First-principles data

| compound | symmetry | system | measured | theory | remark | result |
|---|---|---|---|---|---|---|
| In3GaAs4 | No. 10 | at 1.5 GPa | - | PBEsol | - | volume per atom 21.4 Å³/atom |
| hexagonal GeSe | - | - | highest zone-centre phonon = 269 cm⁻¹ (gamma, hexagonal layered, Raman spectroscopy) | r²SCAN+rVV10 | without LO-TO splitting | maximum zone-center phonon frequency (no LO-TO splitting) 259 cm^-1 |